DFT results

LiScS2 in R-3m (at 8 GPa) was studied in PBEsol, where its change in volume equals -10.01 %.
metacinnabar (HgS) (fixed CdS cell) was studied in TPSS, where its calculated band gap equals 0.00 eV. When HgS (F-43m) is measured, the optical gap is 0.54 eV (film, absorption edge from transmission and reflection).